{"compound": "germanium(IV) oxide (GeO2)", "space_group": "I4/m", "method": "GGA-PBEsol", "volume [Å^3/atom]": 11.5, "experiment": "GeO2 (P42/mnm): volume 9.26 Å³/atom (diffraction)"}
{"compound": "Rh8Ge", "space_group": "I4/mmm", "system": "+1.5% biaxial strain in the (110) plane", "method": "GGA-PBEsol", "volume [Å^3/atom]": 13.7}
{"compound": "C4H4FN3O", "space_group": "P21/c", "system": "at a pressure of 6 GPa", "method": "rVV10", "remark": "doubtful: the cell isn't fully relaxed", "volume [Å^3/atom]": 7.7, "experiment": "C4H4FN3O (P21/c) at ambient pressure: volume 9.46 Å³/atom (150 K, diffraction)"}
{"compound": "In3GaAl2Sb6", "space_group": "Pm", "method": "GGA-PBEsol", "volume [Å^3/atom]": 31.7}
{"compound": "HfSi4C4Sn", "space_group": "Cm", "method": "r²SCAN", "volume [Å^3/atom]": 13.9}
{"compound": "Al2TaC2", "space_group": "Immm", "system": "at a pressure of 4.5 GPa", "method": "r2SCAN-L", "volume [Å^3/atom]": 11.6}
{"compound": "seleninyl difluoride (SeOF2)", "space_group": "P21/m", "method": "rev-vdW-DF2", "remark": "doubtful: two programs disagree under rev-vdW-DF2", "volume [Å^3/atom]": 15.8, "experiment": "SeOF2 (Pca21): volume 16.44 Å³/atom (diffraction)"}
{"compound": "Rb2CaHgF6", "space_group": "Fm-3m", "method": "HSE06", "volume [Å^3/atom]": 18.6}
{"compound": "Pd9NiAg2", "space_group": "P4/mmm", "system": "-2% equibiaxial strain in (001)", "method": "EAM (force field)", "volume [Å^3/atom]": 14.7}
{"compound": "Cd3Mg2STe4", "space_group": "Cm", "method": "PET-OMAD-S (machine-learned potential)", "volume [Å^3/atom]": 31.6}
{"compound": "gadolinium copper oxide (Gd2CuO4)", "space_group": "I4/mmm", "method": "GGA-PBEsol", "volume [Å^3/atom]": 12.5, "experiment": "volume 12.85 Å³/atom (diffraction)"}
{"compound": "cubic potassium metatantalate", "system": "+0.5% equibiaxial strain in (110)", "method": "r2SCAN-L", "volume [Å^3/atom]": 12.9, "experiment": "unstrained KTaO3 (Pm-3m): volume 12.69 Å³/atom (298 K, diffraction)"}
{"compound": "Sn3SeTe2", "space_group": "I4/mmm", "method": "GGA-PBEsol", "volume [Å^3/atom]": 29.6}
{"compound": "PdNi7Si8", "space_group": "Cm", "system": "+2% equibiaxial strain in (010)", "method": "r²SCAN", "volume [Å^3/atom]": 12.4}
{"compound": "SrTlO6I", "space_group": "P312", "system": "uniaxial strain ∥ [1-100]: -3%", "method": "SOGGA11", "volume [Å^3/atom]": 16.6}
{"compound": "In2Ga2As3Sb", "space_group": "Fmm2", "method": "AM05", "volume [Å^3/atom]": 27.5}
{"compound": "C10H10Cl6IN2P", "space_group": "C2/m", "method": "PET-MAD-S 1.6+D3(BJ) (machine-learned potential)", "volume [Å^3/atom]": 14.8}
{"compound": "PtCu5", "space_group": "P4/mmm", "method": "HSE06", "volume [Å^3/atom]": 12.6}
{"compound": "C16H22Br6F2N2Sn", "space_group": "P-1", "method": "LDA", "volume [Å^3/atom]": 11.4, "experiment": "volume 12.91 Å³/atom (296 K, diffraction)"}
{"compound": "MgSnBi2", "space_group": "Pmmn", "method": "r²SCAN", "volume [Å^3/atom]": 29.1}
{"compound": "Mg2HfZrN4", "space_group": "P2/m", "system": "-2% equibiaxial strain in (001)", "method": "HSE06", "volume [Å^3/atom]": 10.9}
{"compound": "Cs2Na2HfSe4", "space_group": "C222", "method": "GGA-PBEsol", "volume [Å^3/atom]": 36.3}
{"compound": "Pb4Cd2Te5Se", "space_group": "C2/m", "system": "-3% biaxial strain in the (001) plane", "method": "PBE0", "volume [Å^3/atom]": 30.7}
{"compound": "CrRuP", "space_group": "Pnma", "system": "+1.6% equibiaxial strain in (001)", "method": "GGA-PBEsol", "volume [Å^3/atom]": 13.0}
{"compound": "TaNi7", "space_group": "Fm-3m", "system": "uniaxial strain ∥ [110]: +1.5%", "method": "GGA-PBEsol", "volume [Å^3/atom]": 11.2}
{"compound": "Pd5AuBi4", "space_group": "Immm", "method": "GGA-PBEsol", "volume [Å^3/atom]": 20.7}
{"compound": "CsNa2CdF5", "space_group": "Immm", "method": "GGA-PBEsol", "volume [Å^3/atom]": 16.8}
{"compound": "B2 VRu", "space_group": "Pm-3m", "system": "uniaxial strain ∥ [111]: -1.2%", "method": "LDA", "volume [Å^3/atom]": 12.9, "experiment": "unstrained VRu (Pm-3m): volume 13.37 Å³/atom (diffraction)"}
{"compound": "InAlAs2", "space_group": "P3m1", "system": "-3% equibiaxial strain in (11-20)", "method": "PET-OMAD-S (machine-learned potential)", "volume [Å^3/atom]": 24.6}
{"compound": "Sb4TeSe3I4", "space_group": "P3m1", "method": "LDA", "volume [Å^3/atom]": 32.0}
{"compound": "FeCo5Ge3", "space_group": "P63/mcm", "method": "GGA-PBEsol", "volume [Å^3/atom]": 11.4}
{"compound": "Pb3Sn2Se5", "space_group": "I4/mmm", "system": "+0.5% equibiaxial strain in (001)", "method": "vdW-DF2", "volume [Å^3/atom]": 32.5}